At the r²SCAN level, ScHf4Ir3Pt2Sn2Bi2Te (space group Imm2, #44) shows a volume of 21.6 Å³ per atom.
According to r²SCAN, Be2BN (space group R-3m) has a volume of 7.3 Å³ per atom.
At the r²SCAN level, In3AlP4 (space group I-42m) shows a volume of 24.3 Å³ per atom.
At the r2SCAN+rVV10 level, ordered YSe0.75S0.25 (space group P4/mmm, #123) shows a volume of 23.0 Å³ per atom.
According to r²SCAN, WTe7O24 (space group R-3, #148) has a volume of 11.7 Å³ per atom.
According to r²SCAN, LiNiAl4As2 (space group R-3m, #166) has a volume of 17.6 Å³ per atom.
According to r2SCAN+rVV10, CuCdMnPtO6 (space group Pmmm, #47) has a volume of 10.7 Å³ per atom.
According to r²SCAN, NaNiAl4As2 (space group R-3m) has a volume of 18.8 Å³ per atom.
At the r²SCAN level, Hf3Be2C4 (space group Pnnm, #58) shows a volume of 11.2 Å³ per atom.
At the r2SCAN+rVV10 level, BaPtP2O7 (space group C2/m) shows a volume of 14.7 Å³ per atom.
At the r2SCAN+rVV10 level, Sb2Se5 (space group Cc, #9) shows a volume of 32.0 Å³ per atom.
At the r2SCAN+rVV10 level, NaAgCd2B2S6 (space group P1, #1) shows a volume of 19.8 Å³ per atom.
At the r²SCAN level, YMg4Zr4 (space group I4/mmm, #139) shows a volume of 23.9 Å³ per atom.
According to revTPSS, Zr6WRe2 (space group Cmcm, #63) has a volume of 19.5 Å³ per atom.
At the r²SCAN level, MnPtAl (space group P6_3/mmc, #194) shows a volume of 14.9 Å³ per atom.
At the r2SCAN+rVV10 level, Mg2Zn5Al2O14H14Br4Cl2F4 (space group P-1, #2) shows a volume of 12.4 Å³ per atom.
According to r²SCAN, HfTeSe (space group P3m1, #156) has a volume of 29.6 Å³ per atom.
At the r²SCAN level, TlPb2LaSnSe4S (space group R3m, #160) shows a volume of 30.1 Å³ per atom.
At the r2SCAN+rVV10 level, BiO(IO3) (space group Pca21) shows a volume of 14.7 Å³ per atom. Experiment gives it a volume of 14.96 Å³/atom (296 K, diffraction).
According to r²SCAN, PON (space group P41) has a volume of 12.2 Å³ per atom.
According to r²SCAN, Cs3RbSnO4 (space group P2_1/c, #14) has a volume of 25.2 Å³ per atom.
At the r2SCAN+U level, PbNiO3 (space group R-3, #148) shows a volume of 12.0 Å³ per atom.
At the r²SCAN level, BeGaNS (space group Pca21) shows a volume of 12.7 Å³ per atom.
At the GGA-PBEsol level, NiTe2 (space group Pnma, #62) shows a volume of 21.8 Å³ per atom. Measurements on NiTe2 (P-3m1) find a volume of 22.94 Å³/atom (diffraction).
According to r2SCAN+rVV10, Ir6Ga2B (space group I4/m) has a volume of 13.5 Å³ per atom.
According to r2SCAN+rVV10, GeSe (space group Cmcm, #63) has a volume of 26.3 Å³ per atom. In the lab, GeSe (Pnma) shows a volume of 22.91 Å³/atom (diffraction).
At the r2SCAN+rVV10 level, TlNbO2F2 (space group Amm2, #38) shows a volume of 16.4 Å³ per atom.
According to r2SCAN+D4, Li4LaTe4 (space group P-3m1, #164) has a volume of 27.4 Å³ per atom.
According to r2SCAN+rVV10, BaBi2OF10 (space group P-1, #2) has a volume of 14.5 Å³ per atom.
According to GGA-PBEsol, AuBe2 (space group I4/mmm) has a volume of 11.1 Å³ per atom.
At the r2SCAN+rVV10 level, Ag2ZnGa (space group Pmm2, #25) shows a volume of 15.9 Å³ per atom.
According to r²SCAN, Zr2Ru3Sb2 (space group R3m, #160) has a volume of 18.4 Å³ per atom.